{"formula": "CaOs2O6 (calcium osmium oxide)", "sg": "P42/mnm", "xc": "r2SCAN", "atomic volume [Å^3/atom]": 12}
{"formula": "rock-salt mercury selenide", "sg": "Fm-3m", "measured": "HgSe (F-43m): volume 27.98 Å³/atom (diffraction)", "xc": "r2SCAN", "atomic volume [Å^3/atom]": 24}
{"formula": "LiCu2Mn6Te9 (lithium copper manganese telluride)", "sg": "Imm2", "xc": "r2SCAN", "atomic volume [Å^3/atom]": 30}
{"formula": "Sn2PdTl2Cs2Te9", "sg": "P42/mcm", "xc": "r2SCAN+rVV10", "atomic volume [Å^3/atom]": 35}
{"formula": "Rb2SnTe3 (rubidium tin telluride)", "sg": "P-1", "xc": "HSE06", "atomic volume [Å^3/atom]": 46}
{"formula": "SnTe3O8", "sg": "Ia-3", "measured": "volume 14.42 Å³/atom (diffraction)", "xc": "HSE06", "atomic volume [Å^3/atom]": 15}
{"formula": "CuNiV2O7 (copper nickel vanadium oxide)", "sg": "P21/c", "xc": "r2SCAN", "atomic volume [Å^3/atom]": 11}
{"formula": "B1 zirconium nitride", "measured": "volume 11.99 Å³/atom (diffraction)", "xc": "r2SCAN+rVV10", "atomic volume [Å^3/atom]": 12}
{"formula": "Ba4Ca2Si6O12C3N8", "sg": "P-1", "xc": "PBE0", "atomic volume [Å^3/atom]": 15}
{"formula": "ordered Hf0.5Ti0.5O2", "sg": "P2/c", "case": "no spin", "xc": "r2SCAN", "atomic volume [Å^3/atom]": 10}
{"formula": "rock-salt CdS", "sg": "Fm-3m", "measured": "CdS (F-43m): volume 24.81 Å³/atom (diffraction)", "xc": "HSE06", "atomic volume [Å^3/atom]": 20}
{"formula": "Ta5As4Se", "sg": "P-6m2", "xc": "r2SCAN", "atomic volume [Å^3/atom]": 17}
{"formula": "Ru3MoGe3Si", "sg": "R3", "xc": "r2SCAN", "atomic volume [Å^3/atom]": 14}
{"formula": "BeAl2SnP4 (beryllium aluminum tin phosphide)", "sg": "I-4", "xc": "r2SCAN", "atomic volume [Å^3/atom]": 20}
{"formula": "Ti3GaO (titanium gallium oxide)", "sg": "Cmcm", "xc": "r2SCAN", "atomic volume [Å^3/atom]": 13}
{"formula": "NbMg2O2F3", "sg": "Pmn21", "xc": "r2SCAN", "atomic volume [Å^3/atom]": 12}
{"formula": "TiNi2In2 intermetallic", "sg": "P-3m1", "xc": "r2SCAN", "atomic volume [Å^3/atom]": 16}
{"formula": "Y3CaO2N2", "sg": "C2/m", "xc": "r2SCAN", "atomic volume [Å^3/atom]": 14}
{"formula": "Sr2AlRhO6 (strontium aluminum rhodium oxide)", "sg": "P63/mmc", "xc": "r2SCAN", "atomic volume [Å^3/atom]": 12}
{"formula": "ThRhPd2", "sg": "Cmcm", "xc": "r2SCAN+rVV10", "atomic volume [Å^3/atom]": 18}
{"formula": "LiHfFeAs (lithium hafnium iron arsenide)", "sg": "F-43m", "xc": "r2SCAN+rVV10", "atomic volume [Å^3/atom]": 13}
{"formula": "ZnPo", "sg": "F-43m", "measured": "volume 31.39 Å³/atom (diffraction)", "xc": "r2SCAN+rVV10", "atomic volume [Å^3/atom]": 31}
{"formula": "ScMg2Ti4C2 (scandium magnesium titanium carbide)", "sg": "R-3m", "xc": "r2SCAN", "atomic volume [Å^3/atom]": 16}
{"formula": "Nb2GaN (niobium gallium nitride)", "sg": "P63/mmc", "xc": "r2SCAN", "atomic volume [Å^3/atom]": 14}
{"formula": "Li3Ti4O8", "sg": "P-4m2", "xc": "r2SCAN", "atomic volume [Å^3/atom]": 9}
{"formula": "ZrPtCd2", "sg": "Fm-3m", "xc": "HSE06", "atomic volume [Å^3/atom]": 19}
{"formula": "PrAuO2 (praseodymium gold oxide)", "sg": "R-3m", "xc": "r2SCAN+rVV10", "atomic volume [Å^3/atom]": 19}
{"formula": "YBeC5", "sg": "Amm2", "xc": "r2SCAN", "atomic volume [Å^3/atom]": 10}
{"formula": "Zr4Zn3 intermetallic", "sg": "P6/mmm", "xc": "r2SCAN", "atomic volume [Å^3/atom]": 19}
{"formula": "Ti2La3Ge4N11", "sg": "P4bm", "xc": "r2SCAN", "atomic volume [Å^3/atom]": 15}
{"formula": "Tl2PdSe2 (thallium palladium selenide)", "sg": "Pm-3m", "xc": "HSE06", "atomic volume [Å^3/atom]": 28}
{"formula": "Rb2Ga2O9As2", "sg": "P-1", "xc": "r2SCAN", "atomic volume [Å^3/atom]": 17}